DFT results

At the DFT (PBE) level, Al2B2N3Sb (space group Amm2) shows a mean atomic volume of 14.6 Å3/atom.
According to DFT (r2SCAN), Zr2AlC MAX phase (space group P63/mmc) has a mean atomic volume of 17.4 Å3/atom.
According to DFT-LDA, BaSrHf2O6 (space group P4/mmm) (P4/mmm ordering, 67% unlike pairs) has a mean atomic volume of 13.7 Å3/atom.
According to PET-MAD-S 1.6 (machine-learned potential), TiCu (space group P4/nmm) has a mean atomic volume of 14.1 Å3/atom. Measurements on it find a volume of 14.22 Å³/atom (diffraction).
According to DFT (PBE), RuCoSi3 (space group P-4c2) has a mean atomic volume of 13.2 Å3/atom.
According to DFT (r2SCAN), K3TaO8 (space group I-42m) (under biaxial strain of +0.8% in the (001) plane) has a mean atomic volume of 15.2 Å3/atom.
At the DFT (PBEsol) level, SiC (space group Imm2) shows a mean atomic volume of 10.6 Å3/atom. As measured, SiC (27-layer polytype, R3m) has a volume of 10.34 Å³/atom (diffraction).
According to PET-MAD-S 1.6 (machine-learned potential), SnSiO4 (space group Cmmm) has a mean atomic volume of 9.9 Å3/atom.
At the PET-OMat-S (machine-learned potential) level, ReCoSi2 (space group P21) shows a mean atomic volume of 12.7 Å3/atom.
According to EAM (force field), hcp copper has a mean atomic volume of 11.8 Å3/atom. As measured, Cu (Fm-3m) has a volume of 11.81 Å³/atom (diffraction).
At the DFT (PBE) level, Ruddlesden-Popper Sr2MnO4 (under biaxial strain of +0.8% in the (001) plane) shows a mean atomic volume of 13.2 Å3/atom. Experiment gives unstrained Sr2MnO4 (I4/mmm) a volume of 12.80 Å³/atom (diffraction).
At the SevenNet-l3i5 (machine-learned potential) level, Li2BiNbO6 (space group R-3) shows a mean atomic volume of 11.7 Å3/atom.